crystal; space group; case; functional; remark; result; experimental value
MnCoGe; I4mm; -; AM05; -; net spin moment 0.95 μ_B/atom; MnCoGe (Pnma): saturation moment per atom 1.387 μB (polycrystal, 5 K, SQUID magnetometry)
LuScC3N6; Cm; -; PBE0; -; "R(589 nm) 13.39 %; refractive index n (λ = 589 nm) 2.154; extinction coefficient κ (λ = 589 nm) 0.000; refractive index n (λ = 193 nm) 2.656; extinction coefficient κ (λ = 193 nm) 0.985"; -
Ti6CdSn; Pmm2; -; DFT-r2SCAN; -; volume per atom 17.9 Å^3/atom; -
ZrTiN2; Cm; -; DFT (LDA); doubtful: it includes the strain energy of another functional's geometry; E_form -2.36 eV atom⁻¹; -
ordered GaP0.5Sb0.5; P3m1; P3m1-type order, 25% pairs of dissimilar atoms; DFT-r2SCAN; -; volume per atom 24.4 Å^3/atom; -
La2Y4Au4ZnAgIn6; Imm2; -; DFT-r2SCAN; -; "theoretical density 8.900 g/cc; nearest-neighbor distance averaged over all atoms 2.935 angstrom; lattice parameter a 8.300 angstrom; lattice parameter b 13.31 angstrom; lattice parameter c 7.711 angstrom; mean La-site bond distance (CN = 11) 3.299 angstrom"; -
BaMn2NP; Cmcm; -; WC; not the ground state; net spin moment 0.54 μ_B/atom; -
graphite (C); P63/mmc; +0.75% uniaxial strain along [1-100]; rVV10; -; volume per atom 8.9 Å^3/atom; unstrained C (P63/mmc): volume 8.82 Å³/atom (diffraction)
Sc3Ni2Ag; P4/mmm; +1.2% biaxial strain in the (100) plane; PET-OMAD-S (machine-learned potential); -; "ΔE vs. the undeformed cell 2.078 meV atom⁻¹; mean in-plane stress (negative in compression) 1.698 GPa"; -
Nb7Co6 μ phase; -; under uniaxial strain of +1% in the [11-20] direction; DFT-r2SCAN; -; mean transverse strain ε_trans -0.258 %; -
Pt5Cu7; Cmmm; lattice fixed to that of Ni5Cu7; BEEF-vdW; -; density of states within about 0.4 eV of the Fermi energy 0.514 states/eV per atom; -
Ti3Co2NiSi3; Amm2; -; DFT-PBEsol; -; volume per atom 12.6 Å^3/atom; -